| compound | symmetry | system | experiment | functional | remark | result |
|---|---|---|---|---|---|---|
| Al₂Zr₄CN | P-3m1, #164 | - | - | GGA-PBEsol | - | atomic volume 16.6 A^3/atom |
| YLuAl2O6 | P-3m1 | - | - | LDA | - | electron effective mass 0.40 m_e |
| In4Ga2Se5S | - | sheet, +0.75% biaxial strain in its plane | - | PBE0@PBE | doubtful | IP 6.77 eV |
| GaIn₃O₆ | R3, #146 | - | - | PBE+D3(BJ) | doubtful | reciprocal of the direction-averaged inverse hole effective mass 1.678 m_e |
| Sn₂SSe | R-3m, #166 | - | - | GGA-PBE | - | theoretical density 5.482 g/cc; average nearest-neighbor distance ⟨dNN⟩ 2.958 Å; a-axis lattice constant 4.212 Å; c-axis length 20.61 Å; mean distance d_avg of the 6 nearest atoms from the Sn site 2.978 Å |
| Ba2PbSnO6 | P4/mmm | - | - | MACE-MPA-0 (machine-learned potential) | - | E_form -2.07 eV per atom |
| Al₃Sc₂B₃N₈ | Pm, #6 | - | - | r²SCAN | - | electron effective mass 1.37 m_e |
| Al₂Ga₃InN₆ | Cm, #8 | - | - | RPBE | - | electron effective mass 0.20 m_e |
| GeSiO₄ | P2, #3 | -1.5% [001] uniaxial strain | - | r²SCAN | - | atomic volume 12.9 A^3/atom |
| ZnMnS₂ | Cm, #8 | biaxial ε∥ = +1.5%, (010) plane | - | PW91 | - | theoretical VBM–CBM gap 1.31 eV |
| TiSnSr₂O₆ | P4/mmm, #123 | - | - | MACE-MPA-0 (machine-learned potential) | - | E_form -2.81 eV per atom |
| In2Ga3As5 | I-4m2 | +1.5% uniaxial strain along [110] | unstrained In0.4Ga0.6As (alloy, F-43m): highest zone-centre phonon 260 cm⁻¹ (far-infrared reflectivity) | MACE-MPA-0 (machine-learned potential) | without LO-TO splitting | highest phonon wavenumber at q = 0 (without LO–TO splitting) 242 cm⁻¹ |